DFT results

[PBEsol] Se₈Sn₂TiW (C2/m, No. 12): electronic density of states near the Fermi level (within about 0.4 eV) = 0.463 states/eV per atom
[PET-OMat-S (machine-learned potential)] Ru4Co2NiAl7 (C2/m): bulk modulus K = 186 GPa
[TM] CrH₆Na₃ (C2/m, No. 12), -1.5% biaxial strain parallel to (001): maximum atom-resolved spin moment = 0.955 μ_B
[PET-OMAD-S (machine-learned potential)] In5As4Sb (R-3m): bulk modulus K = 62 GPa
[LDA] AgGaS₃Zn (Cm, No. 8), -1% biaxial strain parallel to (001): calculated bandgap = 0.6 eV
[PBEsol] Zn4S2SeTe (P3m1): E_f = -0.6 eV atom⁻¹
[rev-vdW-DF2] CuF₆GaRb (P312, No. 149): spin polarization around the Fermi energy = -100 %, maximum atom-resolved spin moment = 0.738 μ_B
[MACE-MPA-0 (machine-learned potential)] Li₅PTe (P4/mmm, No. 123): Voigt–Reuss–Hill shear modulus = 27.07 GPa, E_VRH = 66.25 GPa, elastic stiffness constant C11 = 88.94 GPa, elastic stiffness constant C12 = -1.10 GPa, elastic stiffness constant C13 = 28.78 GPa, elastic stiffness constant C33 = 69.79 GPa
[optPBE-vdW] AlPtV (P6₃/mmc, No. 194), ferromagnetic order (remark: doubtful): net spin moment = 0.1 Bohr magnetons per atom
[DD-RSH-CAM] Al₃Ca₂GaSe₈ (Pm, No. 6): calculated bandgap = 4.0 eV
[LDA] BaNa2GeSSe3 (P1): calculated E_g^dir = 1.780 eV
[vdW-DF-cx] silver gallium telluride (I4/mcm, No. 140): average volume per atom = 25 Å³/atom; vs experimental value: AgGaTe2 (I-42d): volume 29.51 Å³/atom (diffraction)
[r2SCAN-L] InPd₃Zn₂ (P4/mmm, No. 123), -3.6% uniaxial deformation along [100], cell otherwise fixed: electronic density of states near the Fermi level (within about 0.2 eV) = 0.330 states/eV per atom
[r²SCAN] AgSc₆SeTe (P-62m, No. 189): average volume per atom = 22 Å³/atom
[OFR2] As₂B₅N₂P (R3m, No. 160) (remark: doubtful: it includes the strain energy of another functional's geometry): E_f = -0.1 eV atom⁻¹
[r2SCAN+rVV10] PtS₆TiV (Cm, No. 8), -2% biaxial strain parallel to (010): maximum atom-resolved spin moment = 1.178 μ_B
[vdW-DF-C09] Ga₂Mn₇O₆ (C2/m, No. 12) (remark: doubtful: it includes the strain energy of another functional's geometry): E_f = -1.1 eV atom⁻¹
[r2SCAN+D3(BJ)] Br₆HfV (P-31m, No. 162), UUD spin structure: maximum atom-resolved spin moment = 2.445 μ_B, energy with respect to the calculation started from parallel spins = -20.72 meV per V atom
[MS-PBEl] CoFe₆Si₇ (P4/mmm, No. 123): electronic density of states near the Fermi level (within about 0.4 eV) = 0.300 states/eV per atom, spin polarization around the Fermi energy = 16.85 %, maximum atom-resolved spin moment = 0.887 μ_B
[HSE06] Nb₂O₈Pb₃ (R-3m, No. 166): calculated E_g^dir = 4.394 eV, directional harmonic mean hole mass ⟨1/m_h*⟩⁻¹ = 0.867 m₀
[r²SCAN] Al₅Pt₂Rh (P3m1, No. 156): density = 8.611 g cm⁻³, mean nearest-neighbor separation = 2.555 Å, lattice constant a = 2.892 Å, cell parameter along the c axis = 16.72 Å, ⟨d_NN⟩ (Al site, 12-fold coordination) = 2.790 Å
[HSE06+D3] CClN (I4mm), at 1.5 GPa: electron effective mass = 1.10 m₀
[MS0] Ag₂CdSe₄Si (I-42m, No. 121): E_f = -0.3 eV atom⁻¹
[r²SCAN] AsCuGa₂Se₂ (I-4m2, No. 119): lattice constant a = 3.966 Å, cell parameter along the c axis = 16.92 Å, density = 5.439 g cm⁻³, mean nearest-neighbor separation = 2.420 Å